Calculations on CuCs2O3 [C2/c] with r2SCAN meta-GGA yield a volume of 24.3 Å^3/atom.

With GGA-PBE, we obtain for CrAu2O6 [C2/c] a crystallographic density D_x of 3.87 g/cc, a formation energy with respect to competing phases of 87 meV per atom and an E_coh per atom of 3.90 eV atom⁻¹.

Calculations on CsCd4Sb3 [P4/mmm] with HSE06 hybrid DFT yield a theoretical minimum direct energy gap of 0.08 eV.

Calculations on akimotoite (magnesium metasilicate) [R-3] with r2SCAN+U yield a crystallographic density D_x of 3.81 g/cc and a formation energy with respect to competing phases of 109 meV per atom. As measured, MgSiO3 (R-3) has a density of 3.81 g/cm³ (ilmenite type, from unit cell).

With GGA-PBE, we obtain for silver fluoroborate [I4_1/a] a ΔE_f of -2.28 eV atom⁻¹.

With r2SCAN meta-GGA, we obtain for PbAuY [F-43m] a ΔE_f of -0.82 eV atom⁻¹.

Calculations on CoLaSb2 [P4/nmm] with GGA-PBE yield a crystallographic density D_x of 7.45 g/cc, a formation energy with respect to competing phases of 43 meV per atom, an E_coh per atom of 4.32 eV atom⁻¹ and a Fermi-level density of states of 0.61 per eV per atom.

Calculations on GaNa5O4 [P4_2mc] with r2SCAN meta-GGA yield a volume of 14.1 Å^3/atom. Experiment gives GaNa5O4 (Pbca) a volume of 13.79 Å³/atom (diffraction).

Calculations on EuMgPd2 [Fm-3m] with GGA-PBE yield a crystallographic density D_x of 7.90 g/cc, a formation energy with respect to competing phases of 130 meV per atom, an E_coh per atom of 3.30 eV atom⁻¹ and a Fermi-level density of states of 1.33 per eV per atom.

Calculations on AuK5O2I2 [I4/mmm] with HSE06 hybrid DFT yield a theoretical minimum direct energy gap of 3.02 eV.

With r2SCAN meta-GGA, we obtain for KP2 [R-3m] a ΔE_f of -0.41 eV atom⁻¹.

Calculations on RhYTe [F-43m] with r2SCAN+rVV10 yield a net magnetization of 0.00 μB/atom.

Calculations on Cu3LuS3 [R-3] with r2SCAN, on the structure from HSE06, of the electrons alone, at long wavelengths yield a n (r²SCAN) of 2.917 and a birefringence calculated with r²SCAN of 0.143.

Calculations on Mg(BF4)Br [C2/c] with r2SCAN meta-GGA yield a net magnetization of 0.00 μB/atom.

Calculations on FeSiO4H [Pm] with r2SCAN meta-GGA yield a net magnetization of 0.00 μB/atom.

Calculations on AuRbSe [Cmcm] with HSEsol yield a theoretical energy band gap of 2.56 eV.